Calculated properties

compound, space group, system, functional, calculated energy band gap [eV], experimental value
ordered GaTe₀.₅Se₀.₅, P3̄m1, P-3m1 order with 10% unlike pairs, HSE06@PBE, 1.0, "GaTe0.5Se0.5 (alloy, monoclinic, C2/m): band gap 1.8 eV (nanostructure, photoluminescence)"
tetragonal CsO₂, -, -, SCAN, 0.0, -
KCsHCl, P4mm, "+2.4% uniaxial strain along [001], other dimensions held", GW (G0W0 from PBE), 5.2, -
ordered Sn₀.₅Si₀.₅O₂, P2₁/c, at 7.5 GPa, HSE06 hybrid DFT, 4.3, -
LuRbF₄, R3̄m, -, r2SCAN meta-GGA, 6.8, -
NaSb, P2₁/c, -, MS2, 0.6, "band gap 0.8 eV (monoclinic, approximate)"
3C-GeC, -, -, HSE06+D3(BJ)-ATM, 2.4, -
zinc-blende Si₀.₅Ge₀.₅, -, +0.8% biaxial strain in the (110) plane, PBE0@PBE, 1.6, "Si0.5Ge0.5 (alloy, amorphous): optical gap 1.43 eV (film, hydrogenated a-Si,Ge:H, about 50 at.% Ge, magnetron sputtered, Tauc plot)"
InGaAl2P4, P-42m, -2.4% uniaxial strain along [001], PBEsol+SOC, 1.4, -
W3MoSe7Te, P3m1, +3% uniaxial strain along [1-100], PBE0@PBE, 1.8, -
Si2AlMo2N5, R3m, -, DFT (PBE), 0.0, -
MoWNb, P3m1, -3% biaxial strain in the (0001) plane, DFT (PBE), 0.0, -
SnLiCsN₂, P4̄m2, "+1% biaxial strain in the (001) plane, other dimensions held", WC, 0.4, -
calcite-type AlBO₃, -, -, HSE06 hybrid DFT, 7.8, -
Ni₃ZrGeSi₃, Pm, on the lattice of TiNi3GeSi3, revPBE, 0.0, -
bcc In, -, -, LDA (VWN), 0.0, "In (I4/mmm): band gap 0 eV (a metal, no gap)"